| crystal | symmetry | system | theory | result | measured |
|---|---|---|---|---|---|
| Ga2O3 | Pnma | +0.75% uniaxial strain along [100] | TPSSh | computed band gap 2.58 eV | unstrained Ga2O3 (beta, monoclinic, C2/m): band gap = 4.71 eV (single crystal, optical transmission) |
| monoclinic YIn2BiTe6 | Cm | - | HSE06+D3(BJ) | computed smallest direct gap 1.239 eV | - |
| monoclinic InMgAgTe3 | Cm | - | PBE0-1/3 | computed band gap 2.29 eV | - |
| monoclinic PdTe5 | C2/m | -1% biaxial strain in the (001) plane | PBEsol+SOC | density of states within about 0.2 eV of the Fermi level 0.220 states/eV per atom | - |